NbAs (I41md) / PBEsol / bulk modulus: 178 GPa [experiment: bulk modulus 180 GPa (tetragonal, high-pressure XRD)]
Ca$_{4}$Zr$_{4}$Ge$_{7}$O$_{24}$(CO$_{4}$) (P1) / r2SCAN / bulk modulus: 135 GPa
BiBe$_{26}$Se$_{27}$ (F$\bar{4}$3m) / HSEsol / net magnetization: 0.0 Bohr magnetons per atom
Sr$_{5}$Al$_{9}$ (0001) (R$\bar{3}$m) / r2SCAN / electron work function: 2.5 eV
A15 V3As (Pm-3n), (221) surface / r2SCAN / surface energy: 2.4 J m-2
TlPt$_{2}$Se$_{3}$ (P$\bar{3}$m1) / r2SCAN+rVV10 / calculated bandgap: 0.3 eV
ordered Mg$_{0.4375}$Cd$_{0.0625}$Zn$_{0.5}$SiAs$_{2}$ (I$\bar{4}$) / r2SCANh / average volume per atom: 22 A^3/atom
Mg$_{2}$Ag$_{5}$Al (P4/mmm) / LDA / shear modulus G: 29 GPa / Young's modulus: 80 GPa
Fe$_{5}$Ir$_{4}$ (I4/mmm), single cadmium impurity atom / r2SCAN / dissolution energy of cadmium: 0.79 eV / Cd dissolution enthalpy under solute-saturated conditions: 0.87 eV / Cd solute misfit volume ΔV: 4.8 Å³
ThGe (Pnma) / r2SCAN / enthalpy of formation: -0.8 eV per atom
Ti$_{2}$PbC MAX phase, no spin / r2SCAN / mass per unit volume: 8.39 g/cc / E$_{coh}$: 5.63 eV per atom / DOS at E$_{F}$: 0.513 per eV per atom [experiment: Ti2PbC (P63/mmc): density 8.55 g/cm³ (theoretical density from lattice parameters)]
BaInSb (Pnma) / r2SCAN+rVV10 / bulk modulus: 33 GPa
Ba$_{8}$Sr$_{7}$MoO$_{4}$(O$_{2}$)$_{14}$ (111) (P1) / r2SCAN (remark: may be polar) / surface energy: 0.6 J m-2
Mg$_{2}$HfTa$_{3}$N$_{6}$ (P6$_{3}$/mcm) / r2SCAN / enthalpy of formation: -1.5 eV per atom
NaInSnSe$_{4}$ (I$\bar{4}$) / r2SCAN / optical dielectric constant calculated with r2SCAN: 5.35
M'-yttrium orthotantalate (P2/c) / the study of doping limits (r2SCAN, against HSE06's band edges) / n-type doping limit below the CBM: 0.35 eV / E$_{F}$ − E$_{V}$ at the p-type doping limit: 1.18 eV
grumiplucite (Bi$_{2}$HgS$_{4}$), (010) surface / r2SCAN+rVV10 / surface energy: 0.5 J m-2
BaCu$_{2}$Se$_{2}$ (I4/mmm) / r2SCAN / mass per unit volume: 6.53 g/cc / energy above the convex hull of competing phases: 28 meV per atom / E$_{coh}$: 4.00 eV per atom
CaCrO$_{4}$·H$_{2}$O (Pbca) / r2SCAN / average volume per atom: 11 A^3/atom [experiment: volume 11.57 Å³/atom (diffraction)]
Nd2Ru3Pd (R-3m), (10-17) surface / r2SCAN / electron work function: 3.2 eV
double perovskite Cs$_{2}$NaScBr$_{6}$ / derived from HSE06, and from the study of self-trapping (r2SCAN+rVV10, with the carrier's self-interaction removed) / calculated band-gap energy reduced by the depth of the small hole polaron level: 2.58 eV
VS$_{3}$ (10$\bar{2}$) (P2$_{1}$/m) / r2SCAN+rVV10 / surface energy: 0.3 J m-2
Ni$_{3}$ZnN (100) (Pm$\bar{3}$m) / r2SCAN (remark: on the NiZn side of (100), next to Ni) / dissociation barrier of adsorbed H$_{2}$ (r2SCAN): 0.18 eV / r²SCAN co-adsorption energy of adjacent H$_{2}$ fragments: -0.67 eV / energy of the H$_{2}$ dissociation transition state with the r2SCAN functional: -0.60 eV
Lu$_{7}$Y$_{8}$CuO$_{16}$(O$_{2}$)$_{8}$ (012) (P1) / r2SCAN (remark: may be polar) / surface energy: 1.0 J m-2
Eu$_{3}$In (P6$_{3}$/mmc) / r2SCAN+rVV10 / bulk modulus: 27 GPa
Li$_{16}$CuFe$_{8}$B$_{7}$O$_{32}$ (C2) / HSE06 / average volume per atom: 10 A^3/atom
Zn$_{3}$V$_{2}$TeO$_{10}$ (P2$_{1}$/c) / r2SCAN / average volume per atom: 14 A^3/atom
Li$_{2}$NiO$_{3}$ (C2/m) / G0W0 with the Bethe-Salpeter equation (from r2SCAN) (remark: estimated for the indirect exciton, with the direct one at 1.75 eV) / calculated G0W0+BSE optical gap: 1.59 eV
Ag$_{2}$MgBr$_{4}$ (I$\bar{4}$2m) / G0W0@r2SCAN (with r2SCAN's spin-orbit coupling added) / minimum vertical band gap from one-shot GW with spin-orbit coupling: 4.24 eV / smallest vertical gap minus band gap by single-shot GW including spin-orbit effects: 0.00 eV
GdSbO$_{4}$ (C2/c) / r2SCAN / bulk modulus: 154 GPa
Ga24ZrGe5O48 (P2/m), (101) surface / r2SCAN / surface energy: 0.8 J m-2
MgZn$_{2}$O$_{3}$ (Cmc2$_{1}$) / r2SCAN / enthalpy of formation: -2.0 eV per atom